Compound, Space group, Case, Theory, Remark, Calculated smallest direct gap [eV], observed
Y4MgZnSe8, "F-43m, no. 216", at 1 GPa, GGA-PBE, -, 0.675, -
Na2TaNbO6, "R3, no. 146", +1% biaxial strain in the (0001) plane, HSE06@PBE, -, 4.606, -
kyanite (Al2SiO5), -, -, HSE06@PBE, -, 7.852, "band gap 9.4 eV (kyanite, 300 K, normal-incidence specular reflectance)"
h-BN, -, "-3% uniaxial strain along [11-20], other dimensions held", PBE0@PBE, "doubtful: the step to a band edge, which was taken from another method's bands, may not hold here", 5.676, "BN (hexagonal (h-BN), P63/mmc): smallest direct gap 6.4 eV (film, 300 K, photocurrent spectroscopy)"
BaPbHf2O6, "P4/mmm, no. 123", at 5 GPa, GGA-PBE, -, 3.566, -
Ba2ZrPbO6, "P4/mmm, no. 123", on the lattice of Ba2ZrTiO6, WC, -, 2.266, -
GaAlN2, P3m1, +1.5% biaxial strain in the (0001) plane, GGA-PBEsol, -, 2.682, -
Cd3SeTe2, "I-4m2, no. 119", -1.2% uniaxial strain along [100], HSE06@PBE, -, 1.248, -
GeHfO4, "Cmmm, no. 65", -, HSEsol, -, 3.254, -
La3ScO6, "R-3, no. 148", "-1.5% biaxial strain in the (11-20) plane, other dimensions held", GGA-PBE, -, 4.152, -
ordered Ge0.9Si0.1, "I-4m2, no. 119", -, GGA-PBE, -, 0.276, -
tetragonal PbTiO3, P4mm, -, r²SCAN, -, 3.070, -
ordered Ge0.5Si0.5O2, "P312, no. 149", -, LAK, -, 5.033, -
Mg3ZnTe4, P-43m, -, PBE0@PBE, -, 3.289, -
HfSnO4, "Cm, no. 8", -, r²SCAN, -, 3.582, -
MoSSe, -, "2D sheet, +2% uniaxial strain in its plane, at right angles to a shortest lattice vector", HSE, -, 2.083, -
argutite (GeO2), -, -, GGA-PBEsol, -, 1.869, "band gap 4.68 eV (rutile, 10 K, optical absorption)"
ordered SnS0.25Se0.75, "Pm, no. 6", -, rev-vdW-DF2, -, 0.783, "SnS0.25Se0.75 (alloy, Pnma): band gap 0.99 eV (77 K)"
Al8P2As3Sb3, "P3m1, no. 156", +1.2% uniaxial strain along [0001], r²SCAN, -, 0.614, -
Sn3S5Se, "P3m1, no. 156", at 1 GPa, DFT-LDA, -, 1.098, -
GeSe, -, "2D sheet, +1.6% biaxial strain in its plane", HSE06@PBE, -, 1.416, -
WO3, Pm-3m, "+1% biaxial strain in the (001) plane, other dimensions held", PBE0@PBE, -, 3.744, "unstrained WO3 (P21/c): smallest direct gap 3.5 eV (direct optical gap, photoelectrochemical)"
BaCaZr2O6, "Pm, no. 6", -, HSE06@PBE, -, 5.439, -
Sn2BiTaO6, "Pmm2, no. 25", on the lattice of Pb2BiTaO6, HSE06@PBE, -, 2.702, -